Simulation summary

Ga3AlN4 (gallium aluminum nitride) in Pm, applied [010]–[001] shear of +1.5%; DFT-LDA; conduction-band effective mass 0.21 m_0
Sn2Hg6Se5Te3 in Pm; rVV10; E_form -0.14 eV atom⁻¹
InBSb2 in P3m1; GGA-PBE; aggregate shear-wave velocity V_S 1.930 km/s; Debye temperature from elastic constants 214.4 K
face-centered cubic Ni, AFM, alternating (111) planes; WC; computed VBM–CBM gap 0.00 eV; vs measured: Ni (Fm-3m): band gap = 0 eV (a metal, no gap)
CdInAlO4 (cadmium indium aluminum oxide) in R3m, -0.5% axial strain in the [0001] direction; GGA-PBEsol; lowest ω_opt(Γ) (< 0 if imaginary) 68.60 cm^-1
orthorhombic tridymite (SiO2) in C2221, +2.4% uniaxial strain along [100], other dimensions held; HSE06@PBE; computed VBM–CBM gap 7.29 eV; vs measured: unstrained SiO2 (phase not stated): band gap = 9.0 eV (300 K)
Li4GeO4 in P-1, (001) biaxial strain, ε = +1%; rigid-ion Morse (force field); E_strained − E_unstrained 0.753 meV per atom; avg. in-plane stress (+ = tension) 1.201 GPa
HfZrO4 in P-4m2; r2SCAN meta-GGA; lowest ω_opt(Γ) (< 0 if imaginary) 77.33 cm^-1
CdZnS2 (cadmium zinc sulfide) in P3m1, -2.4% axial strain in the [0001] direction; GGA-PBEsol; a 3.969 Å; c 6.375 Å; mass per unit volume 4.620 g cm⁻³; average nearest-neighbor distance 2.364 Å; shortest Cd–neighbor distance in the first coordination shell 2.475 Å; largest Cd–ligand distance in the first coordination shell 2.496 Å
calcite-type FeBO3, ISPIN = 1; rSCAN (remark: doubtful: it includes the strain energy of another functional's geometry); energy relative to the ferromagnetically initialized state 1114 meV per Fe atom
B2 NiMn in Pm-3m; GGA-PBEsol; compression modulus 176 GPa
Ge2SiN4 in I-42d, (001) biaxial strain, ε = +2%; HSE06@PBE; computed smallest valence-to-conduction band gap at the same k-point 3.864 eV
pre-perovskite PbTiO3 in I4/m; GGA-PBE; a 12.68 Å; c 3.798 Å; mass per unit volume 6.592 g cm⁻³; average nearest-neighbor distance 1.931 Å; shortest Pb–neighbor distance in the first coordination shell 2.259 Å; largest Pb–ligand distance in the first coordination shell 2.608 Å; vs measured: a = 12.385, c = 3.82 Å (293 K, synchrotron powder diffraction); PbTiO3 (tetragonal, P4mm): density = 7.95 g/cm³ (single crystal, 293 K)
rock-salt ScS in Fm-3m; MACE-MPA-0 (machine-learned potential); E_form -1.88 eV atom⁻¹; vs measured: formation enthalpy = -413 kJ/mol (NaCl type, 298 K)
FeF2 (iron fluoride) in P42/mnm; PW91; magnetic moment per atom 0.00 μB per atom; vs measured: FeF2 (amorphous): saturation moment per atom = 1.3 μB (film, approximate; saturated at high field, below 21 K, magnetization)
Ti2Nb2MoC5 in R-3m; MACE-MPA-0 (machine-learned potential); E_form -0.54 eV atom⁻¹
TaS2, sheet, +0.75% biaxial strain in its plane; GGA-PBEsol; average nearest-neighbor distance 2.466 Å; thickness excluding van der Waals radii 3.101 Å; shortest S–neighbor distance in the first coordination shell 2.466 Å; largest S–ligand distance in the first coordination shell 2.466 Å
SiGeC2 in P-6m2, (10-10) in-plane biaxial strain of -2.25%, no out-of-plane cell relaxation; rev-vdW-DF2; E_strained − E_unstrained 12.60 meV per atom; avg. in-plane stress (+ = tension) -6.126 GPa
chalcopyrite-type ZnSnSb2; r2SCAN meta-GGA; a 6.311 Å; c 12.67 Å; mass per unit volume 5.628 g cm⁻³; average nearest-neighbor distance 2.692 Å; shortest Zn–neighbor distance in the first coordination shell 2.645 Å; largest Zn–ligand distance in the first coordination shell 2.645 Å; vs measured: a = 6.28, c = 12.56 Å (chalcopyrite), density = 5.752 g/cm³ (chalcopyrite, X-ray)
Ti2PtAu in P4/mmm; PET-OMat-S (machine-learned potential) (remark: without LO-TO splitting); highest phonon wavenumber at q = 0 (without LO–TO splitting) 259 cm^-1
AlIn2Ga3N6 (aluminum indium gallium nitride) in Cm, under uniaxial strain of +1.5% in the [100] direction, other dimensions fixed; HSE06@PBE; computed smallest valence-to-conduction band gap at the same k-point 1.961 eV
EuRu2Ge (europium ruthenium germanide) in P63/mmc; PBE+U; a 5.595 Å; c 16.26 Å
SnSi5 (tin silicide) in I-4m2; DFT-LDA (remark: doubtful: the gap is so narrow that the bands may be inverted); conduction-band effective mass 0.27 m_0
CdMnSe2 (cadmium manganese selenide) in Cm; GGA-PBEsol; shortest Cd–neighbor distance in the first coordination shell 2.614 Å; largest Cd–ligand distance in the first coordination shell 2.638 Å